Cu3Al5 (C2/m) (at a pressure of 8 GPa) was studied in r²SCAN, where its mean atomic volume equals 13 Å³ per atom.
BeAg2GeS4 (I-4) was studied in PBEsol, where its mean atomic volume equals 19 Å³ per atom.
Mn5Fe4Ni (P4/mmm) was studied in PBEsol, where its mean atomic volume equals 11 Å³ per atom.
Within r²SCAN, Mn5Ni (Amm2) ([010] axis strained uniaxially by +3%) is found to have a mean atomic volume of 10 Å³ per atom.
Within r²SCAN+D3(BJ)-ATM, C14H14N4O6 (P-1) is found to have a mean atomic volume of 9 Å³ per atom. Experiment gives it a volume of 9.09 Å³/atom (100 K, diffraction).
51R-SiC ([0001] axis strained uniaxially by +3.6%) was studied in r²SCAN, where its mean atomic volume equals 11 Å³ per atom. Experiment gives unstrained SiC (51-layer polytype, R3m) a volume of 10.34 Å³/atom (diffraction).
Within HSE06, Ti6Al2O (Fm-3m) is found to have a mean atomic volume of 15 Å³ per atom.
Within MEAM (force field), Mn2Fe3Ni2 (I4mm) ((110) plane strained biaxially by -1%) is found to have a mean atomic volume of 12 Å³ per atom.
Within rev-vdW-DF2, RuO4 (C2/c) (at a pressure of 1 GPa) is found to have a mean atomic volume of 14 Å³ per atom.
C1b MnPtSn was studied in MACE-MPA-0 (machine-learned potential), where its mean atomic volume equals 20 Å³ per atom. In the lab, MnPtSn (F-43m) shows a volume of 20.48 Å³/atom (diffraction).
Within CHGNet 0.3.0 (machine-learned potential), spinel CdGa2O4 (at a pressure of 4 GPa) is found to have a mean atomic volume of 12 Å³ per atom.
Within SevenNet-l3i5 (machine-learned potential), MnGaGe (P4/nmm) ((001) plane strained biaxially by -1%) is found to have a mean atomic volume of 15 Å³ per atom.
Within r²SCAN, 2H-CuAlO2 is found to have a mean atomic volume of 10 Å³ per atom. As measured, it has a volume of 9.99 Å³/atom (diffraction).
BaY2Se3 (P-3m1) (P3m1 order with 17% unlike pairs) was studied in r²SCAN, where its mean atomic volume equals 27 Å³ per atom.
Within r²SCAN, In4AlP3Sb2 (Imm2) is found to have a mean atomic volume of 28 Å³ per atom.
Within PET-OMat-S (machine-learned potential), WRh2Al (P4/mmm) ((100) plane strained biaxially by +1%) is found to have a mean atomic volume of 14 Å³ per atom.